Simulation summary

According to PBE, ZrVW (#38) has an E$_f$ of -0.1 eV/atom. At the r2SCAN+rVV10 level, BaSr$_2$SnSe$_4$ (#166) shows a V/N of 31 Å³ per atom. At the r2SCAN level, TiSi2O6 (I-42d) shows a calculated E$_g$ of 4.9 eV. According to r2SCAN, CaNiBN (P4/nmm) has a bulk elastic modulus of 139 GPa. At the r2SCAN+rVV10 fit to orders, Monte Carlo level, Mn$_2$ScSbO$_6$ (#14) (transition: Néel) shows a Néel temperature T$_N$ from a fit to the energies of magnetic orderings of 44 K. According to r2SCANh, KAg(NO3)2 (R3) has a V/N of 14 Å³ per atom. Experiment gives KAg(NO3)2 (P21/c) a volume of 14.08 Å³/atom (diffraction). At the r2SCAN level, Rb$_2$CaTiF$_6$ (#225) shows a V/N of 16 Å³ per atom. At the DD-r2SCANH with spin-orbit coupling level, Na$_4$BiAlO$_6$ (#5) shows a DD-r2SCANH minimum direct gap minus fundamental gap of 0.04 eV. At the r2SCAN level, hexagonal silver nickelate (#194) shows a largest atom-resolved magnetic moment of 0.98 Bohr magnetons, a saturation magnetisation μ_0M_s of 0.26 T, a magnitude of the spin polarization at the Fermi level of 100 % and a min(E$_{non}$-FM) − E$_{FM}$ of 14 meV per magnetic atom. In experiments on AgNiO2 (2H delafossite, charge-ordered tripled cell, P6322), the ordered moment is 1.552 μB (for Ni, 4 K, neutron powder diffraction). According to r2SCAN, Zr$_2$FeH$_5$ (#87) has an E$_f$ of -0.4 eV/atom. At the r2SCAN level, HfCoGa (P-62m) shows an E$_f$ of -0.5 eV/atom. According to r2SCAN, Ta$_3$Os (#223) has an E$_f$ of -0.4 eV/atom. At the r2SCAN linear response, Monte Carlo level, KMnCl$_3$ (potassium manganese chloride) (#127) shows a Néel point calculated by the linear-response method of 126 K. Experimentally, KMnCl3 (phase not stated) has a Néel temperature of 100 K (magnetic resonance). According to PBE, RbNbN$_2$ (#92) has a magnetic moment of 0.0 Bohr magnetons per atom. According to r2SCAN, CeCo₃P₂ (Pmm2, no. 25) has a V/N of 14 Å³ per atom. According to r2SCAN+rVV10, SbAs$_3$Se$_6$ (#1) has a calculated density of 5.08 g/cm^3, an energy relative to the most stable decomposition products of 9 meV atom⁻¹ and an energy of cohesion of 2.98 eV/atom. According to r2SCAN+rVV10, Fe$_2$(OH)$_3$Cl (ferrous hydroxychloride) (#6) has a V/N of 11 Å³ per atom. In the lab, Fe2(OH)3Cl (Pnma) shows a volume of 11.50 Å³/atom (293 K, diffraction). At the r2SCAN+rVV10 level, CaAgBi (#186) shows an E$_f$ of -0.7 eV/atom. At the r2SCAN level, UOs2Be2 (I4/mmm) shows a calculated density of 13.98 g/cm^3, an energy relative to the most stable decomposition products of 304 meV atom⁻¹, an energy of cohesion of 5.84 eV/atom and a density of states at the Fermi level of 0.53 per eV per atom. According to r2SCAN, Mn$_6$PtGa (#123) has a V/N of 15 Å³ per atom. According to r2SCAN with spin-orbit coupling, BaIn2Te4 (I422) has a Rashba coupling strength α$_R$ at the bottom of the conduction band in r2SCAN of 0.05 eV Å and a valley splitting Δ$_v$ of the valence band edge at the r²SCAN level of 0.000 meV. According to r2SCAN, InNbO4 (P2/c) has an ε$_{elec}$ from r2SCAN of 4.82. At the r2SCAN+rVV10 level, Gd$_3$NCl$_6$ (#8) (remark: the magnetic order is undecided) shows a largest atom-resolved magnetic moment of 6.90 Bohr magnetons, a saturation magnetisation μ_0M_s of 0.37 T and a min(E$_{non}$-FM) − E$_{FM}$ of -2 meV per magnetic atom. At the r2SCAN+rVV10 level, CsMn$_2$SbO (#107) shows a magnetic moment of 0.0 Bohr magnetons per atom.